Computed values

According to DFT (LDA), SrAl2HfO6 [P4/mmm] has a computed band gap of 2.07 eV.
According to HSE06@PBE, indium aluminum phosphide (In₅AlP₆) [Cm, No. 8] has a computed band gap of 1.72 eV.
According to HSE06@PBE, Sn2BiTaO6 [Pmm2] has a computed band gap of 2.55 eV.
According to GW (G₀W₀@PBE), WMoSe4 [P-6m2] (+2.4% biaxial strain in the (0001) plane, other dimensions held) (remark: doubtful) has a computed band gap of 1.63 eV. Experimentally, Mo0.5W0.5Se2 (monolayer, P63/mmc) has an optical gap of 1.57 eV (monolayer, 300 K, photoluminescence).
According to GLLB-SC, ClCsO₃ [R3m, No. 160] (+1.5% biaxial strain in the (11-20) plane, other dimensions held) has a computed band gap of 8.37 eV.
At the HSE06@PBE level, PbZrO3 [Amm2] (-1.6% biaxial strain in the (001) plane) shows a computed band gap of 3.66 eV.
At the AM05 level, Al₃As₂P [P3m1, No. 156] (on the lattice of Ga3PAs2) shows a computed band gap of 1.38 eV.
According to DFT (PBE), MgHg3S3Se [Pm] (+2% biaxial strain in the (001) plane, other dimensions held) (remark: doubtful: the gap is so narrow that the bands may be crossed or inverted) has a computed band gap of 0.02 eV.